We ran HSE06@PBE on Ga3AlO6 (Cm) (+2% uniaxial strain along [010]) and found that its calculated VBM–CBM gap is 4.45 eV. In the lab, Al0.5Ga1.5O3 (alloy, monoclinic beta, C2/m) shows a band gap of 5.15 eV (film, XPS energy loss onset).